Simulation summary

Crystal & Symmetry & Method & Result & measured \\
\hline
CuLaMg₄ & P-62m, no. 189 & r²SCAN & net magnetic moment μ 0.00 μB per atom & - \\
B₄MoSc & Immm, no. 71 & r²SCAN & calculated density 5.59 g/cm3; decomposition energy (negative if stable) 35 meV per atom; E_coh per atom 6.48 eV/atom; DOS(EF) 0.31 per eV per atom & - \\
NaZr2CO2 & P-3m1 & r²SCAN & net magnetic moment μ 0.00 μB per atom & - \\
CdCuRa₂ & Cmcm, no. 63 & r²SCAN & formation energy from the elements -0.08 eV/atom & - \\
AuF₆Hg₂Sb & R3, no. 146 & r2SCAN+rVV10 & minimum ħω_p over polarizations 0.12 eV; total solar absorptance of a smooth, flat surface 39 %; negative of the ratio of the real to the imaginary part of the permittivity at 633 nm 8.01; reflectance at 633 nm 66 % & - \\
LaTc2Si2B & P4/mmm & PBEsol, Reuss's bound at 300 K & bulk modulus in the Reuss approximation at 300 K calculated with the PBEsol functional 160.5 GPa & - \\
NaSc₄Se₅ & P6₃/mmc, no. 194 & r2SCAN+rVV10 & cell volume per atom 21.1 Å^3/atom & - \\
2H-molybdenum(IV) selenide & - & r2SCAN+D4, averaged at 300 K & average hole effective mass 0.89 m0 & MoSe2 (P63/mmc): hole mass 0.6 m_e (monolayer, 80 K, micro-ARPES) \\
BaInRhSn₂ & I4mm, no. 107 & r²SCAN & energy width of the hyperbolic regime 0.00 eV; metric chroma (C*) 12; perceptual lightness L* 72; a* (CIE 1976 L*a*b*) 11; b* value 0.00; minimum ħω_p over polarizations 3.97 eV & - \\
ClGeN & Pca2₁, no. 29 & r²SCAN & largest principal effective mass of holes 12.61 m0; splitting between the top two valence bands at the VBM 0.22 eV; minimum interband spacing to the next-higher band over near-edge electron states 1.41 eV; smallest energy separation to the next band among states near the valence band maximum 0.02 eV; average intralayer effective mass of electrons at the r²SCAN level 0.38 m0 & - \\
Co₂HgO₄ & P2₁/m, no. 11 & r2SCAN+U & computed Eg (direct) 1.95 eV & - \\
cesium metaniobate (CsNbO₃) & Pbcm, no. 57 & r²SCAN & net magnetic moment μ 0.00 μB per atom & - \\
CdZr₃ & Pm-3m, no. 221 & r²SCAN & cell volume per atom 22.1 Å^3/atom & - \\
O3-NaO₂Ti & - & r2SCAN, from the Fermi surface & average unscreened plasma frequency 2.34 eV & - \\
AlGaGe₂Te₂ & R3m, no. 160 & HSE06 & computed electronic band gap 1.26 eV & - \\
LiPb3BiO5 & Cm & HSE06 & computed electronic band gap 3.08 eV & - \\
LiPSn & R3m, no. 160 & r²SCAN & static dielectric constant ε0 16.9 & - \\
Ba2BiNbO6 & R-3 & evGW0 & computed electronic band gap 3.48 eV & Ba2BiNbO6 (double perovskite, R-3): band gap 2.8 eV (film, 300 K, UV-vis-NIR absorption) \\
CuP₅Sn₃Zn & C2, no. 5 & r2SCAN+rVV10 & mean effective mass m* of the heavier charge carrier 0.39 m0 & - \\
InGeS3 & R-3 & r2SCAN+rVV10 & cell volume per atom 22.3 Å^3/atom & - \\
CsRh₂S₂ & I4/mmm, no. 139 & r²SCAN & cell volume per atom 22.2 Å^3/atom & - \\
CuF₂O₂P & C2/m, no. 12 & the Bethe-Salpeter equation (on r2SCAN's bands) & S1 exciton binding energy (BSE) 1.840 eV; energy of the lowest singlet exciton relative to the lowest triplet 1281.0 meV & - \\
BaHgS₄Sn & Ama2, no. 40 & r²SCAN & high-frequency dielectric constant ε∞ (r2SCAN) 5.38 & - \\
α-diarsenic tritelluride & - & r2SCAN with spin-orbit coupling & Eg (r2SCAN+SOC) 0.41 eV & band gap 1.0 eV (298 K) \\